Calculated properties

According to LDA, AlN2Y (space group P3m1) (-2% biaxial strain in the (0001) plane) has an electron effective mass of 0.28 m₀.

At the r²SCAN level, hcp Tl (at 1 GPa) shows a ΔV/V of -2.965 %.

At the GGA-PBEsol level, silver subfluoride (Ag2F) (space group P-3m1) (+2% uniaxial strain along [1-100]) shows an electron-phonon resistivity at 300 K of 14.9 micro-ohm cm. When unstrained Ag2F (P-3m1) is measured, the resistivity is 90.9 μΩ cm (in the basal plane, 295 K, conductivity, along metallic layers).

According to PBE0@PBE, B3 OZn (at 6 GPa) has a computed E_gap of 3.27 eV. In experiments on OZn (zinc blende, F-43m) at ambient pressure, the band gap is 3.27 eV.

At the PET-OMAD-S (machine-learned potential) level, K2PtC2 (space group P-3m1) shows a bulk modulus K of 43 GPa.

According to WC, clausthalite (PbSe) (+4.5% uniaxial strain along [001]) has a m_h* (harmonic average over directions) of 0.124 m₀, an E_strain of 21.01 meV/atom and a uniaxial stress (tension positive) of 4.678 GPa. As measured, unstrained PbSe (halite, Fm-3m) has a hole mass of 0.34 m_e.

At the GGA-PBEsol level, AsKZn (space group P63/mmc) (remark: doubtful) shows a cell length c of 10.16 Å. As measured, it has a = 4.23, c = 10.234 Å (diffraction).

According to GW (G0W0 from PBE), rutile GeO2 (-3.6% biaxial strain in the (001) plane) has a computed smallest direct gap of 4.168 eV. In the lab, unstrained GeO2 (rutile, P42/mnm) shows a band gap of 4.6 eV.